ordered W₀.₇₅Mo₀.₂₅ [P2/m, No. 10] was studied in rev-vdW-DF2, where its mean atomic volume equals 16 Å³ per atom.

Within MACE-MPA-0+D3(BJ) (machine-learned potential), LaTaO₄ [P2/c, No. 13] is found to have a mean atomic volume of 14 Å³ per atom. In the lab, LaTaO4 (Cmc21) shows a volume of 13.72 Å³/atom (diffraction).

Within DFT (PBEsol), BaCaHf2O6 [P4/mmm] (at 3 GPa) is found to have a mean atomic volume of 14 Å³ per atom.

Within RPBE, 2H-CuGaO₂ [P6₃/mmc, No. 194] ((0001)-plane biaxial strain: +3%, cell clamped out of plane) is found to have an electron effective mass of 0.45 m_0.

cubic Nb₃Sn (at a pressure of 9 GPa) was studied in WC, where its computed energy gap equals 0.0 eV. In experiments on Nb3Sn (A15, Pm-3n) at ambient pressure, the band gap is 0 eV (a metal, no gap).

Within DFT (r2SCAN), CrTiHfN₃ [P3m1, No. 156] (remark: doubtful: it includes the strain energy of another functional's geometry) is found to have a heat of formation of -1.6 eV/atom.

rock-salt CaO [Fm-3m] was studied in r2SCAN+D3(BJ)-ATM, where its static dielectric constant equals 14. In experiments on it, the static permittivity is 11.8 (ceramic, at 1 MHz).

Within SevenNet-0 (machine-learned potential), Ba₂ZrRuO₆ [P4/mmm, No. 123] (remark: not the ground state) is found to have a lowest optical phonon frequency at Γ (imaginary shown as negative) of 74.65 cm^-1.

Within SCAN, GeTaCSn [P3m1, No. 156] (at a pressure of 6 GPa) is found to have a DOS within ~0.2 eV of EF of 0.599 states/eV per atom.

GaSb [F-43m] (on the lattice of InSb) was studied in DFT (PBEsol), where its vL (polycrystal) equals 3.193 km/s, its aggregate shear-wave velocity VS equals 2.195 km/s and its Debye temperature from elastic constants equals 218.2 K. In experiments on unstrained GaSb (zincblende, F-43m), the Debye temperature is 270 K (80 K, calorimetric, specific heat).

Mn2PdZn [P4/mmm] (-0.5% biaxial strain in the (001) plane) was studied in DFT (PBE), where its relative change in the (001) interplanar spacing equals 0.923 %.

La3Sn [Pm-3m] was studied in DFT (PBEsol), where its compression modulus equals 49 GPa.

Within DFT (LDA), cubic Laves phase SrPd₂ [Fd3̄m, No. 227] is found to have a mean atomic volume of 19 Å³ per atom. When it is measured, the volume is 19.77 Å³/atom (diffraction).

Within DFT (PBE), CdMnTe₂ [R3m, No. 160] (-2.25% uniaxial deformation along [112̄0]) (remark: not the ground state) is found to have a mean atomic volume of 34 Å³ per atom.

Within Tersoff (force field), CSi5 [P-6m2] (+1% biaxial strain in the (0001) plane) is found to have a mean atomic volume of 17 Å³ per atom.

Within PET-OMAD-S (machine-learned potential), Li₂Mg₃As₂S [P4/mmm, No. 123] is found to have a compression modulus of 54 GPa.

Within DFT (LDA), ScPbSe₂I [I4̄m2, No. 119] is found to have an electron effective mass of 0.23 m_0.

La₂NiSnO₆ [P4/mmm, No. 123] was studied in AM05 (remark: doubtful), where its largest atomic spin magnetic moment equals 0.340 μ_B.

MnZnO₂ [P3m1, No. 156] (-0.8% uniaxial deformation along [11̄00]) was studied in MACE-MPA-0 (machine-learned potential) (remark: not the ground state), where its strain energy per atom equals 0.225 meV atom⁻¹ and its applied uniaxial stress (σ > 0 for tension) equals -0.677 GPa.

Au2Ni2Pd2InGe [P3m1] (at 3 GPa) was studied in SevenNet-l3i5 (machine-learned potential), where its mean atomic volume equals 16 Å³ per atom.

LaYO₃ [P3m1, No. 156] was studied in DFT (PBEsol), where its mean atomic volume equals 15 Å³ per atom.

CsYSn₂O₆ [I4̄2m, No. 121] was studied in SevenNet-l3i5 (machine-learned potential) (remark: without LO-TO splitting), where its highest phonon wavenumber at q = 0 (without LO–TO splitting) equals 626 cm^-1.

Within DFT (PBEsol), KBiTi₂O₆ [P4/mmm, No. 123] is found to have a heat of formation of -2.5 eV/atom.

Within PET-OMAD-S (machine-learned potential), ordered AlAs₀.₅Sb₀.₅ [P4/mmm, No. 123] is found to have a lowest optical phonon frequency at Γ (imaginary shown as negative) of -72.21 cm^-1.